When Na2CN2 in C2/m, no. 12 is calculated with hybrid DFT (HSE06), the computed direct gap Eg^dir is 4.86 eV. When ZnMg2AsP in P2/m, no. 10 is calculated with hybrid DFT (HSE06), the computed direct gap Eg^dir is 1.49 eV. Experiment gives BaTeO3 (P21/m) a smallest direct gap of 3.8 eV (powder, diffuse reflectance). We ran hybrid DFT (HSE06) on BaTeO3 in R3m, no. 160 and found that its computed direct gap Eg^dir is 2.85 eV. We ran hybrid DFT (HSE06) on Sn2TiO6 in Cm, no. 8 and found that its computed direct gap Eg^dir is 3.90 eV.